Simulation summary

[DFT (r2SCAN)] fcc Fe (remark: not the ground state; doubtful): volume = 12.1 Å³/atom; vs experiment: volume 11.58 Å³/atom (diffraction)
[r²SCAN+D3(BJ)] W4S3Se5 (P3m1): volume = 19.5 Å³/atom
[DFT-PBE] zirconium vanadium carbide (ZrVC2) (R-3m): volume = 10.9 Å³/atom
[DFT (r2SCAN)] MgSiN2 (P3m1): volume = 10.8 Å³/atom
[DFT (LDA)] BiSbTe3 (R3m): volume = 31.5 Å³/atom
[MACE-MPA-0 (machine-learned potential)] ordered Ge0.875Si0.125 (P3m1), -0.5% biaxial strain parallel to (0001): volume = 22.9 Å³/atom
[GFN1-xTB (tight binding)] kochkarite (PbBi4Te7), +0.75% biaxial strain parallel to (0001): volume = 30.4 Å³/atom
[SevenNet-l3i5 (machine-learned potential)] γ-MgH2 (Pbcn), -1% biaxial strain in the (001) plane: volume = 9.9 Å³/atom; vs experiment: unstrained MgH2 (P42/mnm): volume 10.27 Å³/atom (diffraction)
[rev-vdW-DF2] WZ AlAs, +1.5% biaxial strain parallel to (0001): volume = 24.0 Å³/atom; vs experiment: unstrained AlAs (F-43m): volume 22.67 Å³/atom (diffraction)
[DFT-PBE] In2Ga3NAs4 (R3m): volume = 23.5 Å³/atom
[PBE+D3(BJ)] BiPF10 (P-1), +1% biaxial strain parallel to (010): volume = 15.3 Å³/atom
[LAK] spinel FeCr2S4 (Fd-3m): volume = 18.5 Å³/atom; vs experiment: volume 17.85 Å³/atom (diffraction)
[GFN1-xTB (tight binding)] aluminum gallium arsenide (Al2GaAs3) (I-4m2): volume = 22.4 Å³/atom
[DFT-PBE] ordered Sc0.5Al0.5N (C2/m), -0.8% biaxial strain parallel to (010): volume = 10.0 Å³/atom
[PBE+U] Gd2Fe15Al2 intermetallic (R-3m): volume = 13.5 Å³/atom
[PET-OMAD-S (machine-learned potential)] Ca4NSbBr2 (I-4m2), at p = 4 GPa: volume = 23.6 Å³/atom
[r²SCAN+D3(BJ)] WMoSe2Te2 (P-6m2), +0.5% biaxial strain parallel to (0001): volume = 23.0 Å³/atom
[DFT-PBE] MnTe (Fm-3m): volume = 23.6 Å³/atom; vs experiment: MnTe (P63/mmc): volume 25.25 Å³/atom (diffraction)
[DFT-PBE] zincblende CdTe (F-43m), at p = 2 GPa: volume = 34.2 Å³/atom; vs experiment: CdTe (F-43m) at ambient pressure: volume 34.01 Å³/atom (diffraction)
[PBE+D3(BJ)] CuPt-ordered Ga0.5Al0.5As, uniaxial [1-100] strain of -3%: volume = 22.5 Å³/atom
[DFT-PBEsol] tiemannite (HgSe), +3% biaxial strain parallel to (001): volume = 29.2 Å³/atom; vs experiment: unstrained HgSe (F-43m): volume 28.15 Å³/atom (diffraction)
[DFT-PBEsol] α-quartz SiO2, uniaxial [0001] strain of -1%: volume = 12.8 Å³/atom; vs experiment: unstrained SiO2 (P3221): volume 12.54 Å³/atom (diffraction)
[WC] chalcopyrite ZnSnAs2 (I-42d): volume = 25.4 Å³/atom; vs experiment: volume 25.04 Å³/atom (diffraction)
[MACE-MPA-0 (machine-learned potential)] MgCd2PAs (P3m1), +3.6% uniaxial strain along [11-20]: volume = 22.4 Å³/atom